## Ta3N5 (space group Cmcm), (001) surface, 15.5 Å film
PBE results
surface energy: 1.63 J/m²

## nickeline (NiAs) (space group P63/mmc)
PBEsol results
lattice constant a: 3.602 angstrom
c: 4.943 angstrom
expt.: a = 3.61, c = 5.03 Å (NiAs type, composition may deviate from nominal)

## ordered Cd2Ge0.5Si0.5O4 (space group No. 156), fluorine-on-oxygen substitution (site 3 of 4), doped with 12.5% fluorine
PBEsol results
lattice constant a: 6.417 angstrom
c: 5.526 angstrom
average nearest-neighbor distance at the doped site: 1.663 angstrom
relative change in volume per atom: 4.556 %

## ordered Sn0.5Si0.5O2 (space group No. 7)
SCAN results
remark: doubtful: it includes the strain energy of another functional's geometry
E_f: -2.25 eV/atom

## titanium monosilicide, (010) slab, ~8 Å thick
PBE results
lattice constant a: 3.644 angstrom
cell parameter along the b axis: 3.802 angstrom
mean distance to the closest neighbouring atom: 2.634 angstrom
thickness d from the bottommost to the topmost atom: 6.283 angstrom

## (1 1 1) L12 Pt3Ti surface (space group No. 221), 4.5 Å thick layer
PBEsol results
work function: 5.44 eV
expt.: work function 5.02 eV (single crystal, (111) face, ultraviolet photoelectron spectroscopy)

## (11-20) SnPbSe2 surface (space group No. 166), 4.3 Å thick layer
optB88-vdW results
surface energy: 0.31 J/m²

## (11-20) ordered CdS0.5Se0.5 surface (space group No. 156), 8.6 Å thick layer
revPBE+D3(BJ) results
E_vac − E_VBM: 5.85 eV

## ordered TiTa0.5Nb0.5C2 (space group No. 160), neutral antisite tantalum on the niobium sublattice, 32-atom simulation cell, with respect to the elemental phases
r²SCAN results
E_f: -0.11 eV

## lead(II) selenide, ultrathin sheet
PBEsol results
EA: 3.28 eV

## ordered W0.5Mo0.5Pt (space group No. 25)
PBEsol results
DOS within ~0.4 eV of E_F: 0.648 states/eV per atom

## (11-20) ordered Sn0.5Ge0.5 surface (space group No. 156), film thickness: 4.3 Å, termination: H
PBEsol results
calculated band gap: 1.51 eV

## ordered ZnTe0.25S0.25Se0.5 (space group No. 6)
MACE-MPA-0 (machine-learned potential) results
polycrystalline shear modulus in the Voigt-Reuss-Hill approximation: 22.66 GPa
VRH Young's modulus: 59.55 GPa
Γ-point frequency of the computational cell's topmost phonon branch: 257.7 cm-1
Poisson's ratio from the Hill-averaged bulk and shear moduli: 0.314
polycrystalline longitudinal elastic wave velocity v_l: 4.102 km s⁻¹
v_t (polycrystal): 2.136 km s⁻¹

## BiMoN3 (space group P4mm)
rev-vdW-DF2 results
lattice constant a: 3.851 angstrom
c: 4.820 angstrom
density: 8.062 g cm⁻³
mean distance to the closest neighbouring atom: 1.982 angstrom
average layer-to-layer distance: 4.819 angstrom

## (0 1 0) ordered PbS0.2Se0.8 surface (space group No. 71), 12.4 Å thick layer
PBE results
surface energy: 0.14 J/m²

## ordered Sc0.8Ga0.2N (space group No. 166), germanium-on-gallium substitution, 1/4 substitution
PBEsol results
ΔE_sub: 0.62 eV